{"compound": "La7Pd3", "space_group": "P63mc", "method": "DFT (r2SCAN)", "room-temperature resistivity [micro-ohm cm]": 310.0, "experiment": "resistivity 201.1 μΩ cm (hexagonal Th7Fe3-type, 300 K, electrical transport)"}
{"compound": "tetragonal LaRhGe₃", "space_group": "I4mm", "method": "DFT (r2SCAN)", "room-temperature resistivity [micro-ohm cm]": 25.0}
{"compound": "Sc4PdPt2Zn", "space_group": "R-3m", "method": "PBEsol with spin–orbit coupling", "room-temperature resistivity [micro-ohm cm]": 41.0}
{"compound": "Tb2Pd2In", "space_group": "P4/mbm", "method": "DFT (r2SCAN)", "room-temperature resistivity [micro-ohm cm]": 35.0}